Calculated properties

DyAgCu3Au (R3m) | MACE-MPA-0 (machine-learned potential) | mean atomic volume 16.5 Å³/atom
ZrAgAl (P-62m) | HSE06 | mean atomic volume 18.7 Å³/atom
LaNiAs2 (P4/nmm), +2% isotropic strain within the (001) plane | HSE06 | mean atomic volume 20.9 Å³/atom
C4H5IN2O (P-1), pressure: 4 GPa | PET-MAD-S 1.6+D3(BJ) (machine-learned potential) | mean atomic volume 9.6 Å³/atom [observed: C4H5IN2O (P-1) at ambient pressure: volume = 12.42 Å³/atom (296 K, diffraction)]
lithium trisilicate (Pbcm) | PBEsol | mean atomic volume 12.0 Å³/atom [observed: volume = 11.95 Å³/atom (298 K, diffraction)]
Y6AsP4Bi (C2/m), uniaxially strained by +0.8% along [001] | r²SCAN | mean atomic volume 24.7 Å³/atom
HfGe7N8O4 (Imm2) | HSE06 | mean atomic volume 13.5 Å³/atom
W3MoSi2 (Fmm2), uniaxially strained by -2% along [100] | PBEsol | mean atomic volume 14.2 Å³/atom
Hg2TeS (P4/mmm) | PET-OMat-S (machine-learned potential) | mean atomic volume 25.8 Å³/atom
wurtzite-stannite Cu2HgSiSe4 | PET-OMAD-S (machine-learned potential) | mean atomic volume 22.0 Å³/atom
MgIn2 (I4/mmm), +1.5% uniaxial strain along [110] | LDA | mean atomic volume 22.4 Å³/atom
C3H9ClSn (P21/m) | r2SCAN+D3(BJ) | mean atomic volume 11.6 Å³/atom